SrCd2Br6·8H2O (P21212): theory against experiment

Volume. In the lab it is 13.69 Å³/atom (293 K, diffraction). Calculations give 13.12 Å³/atom with r2SCAN+rVV10.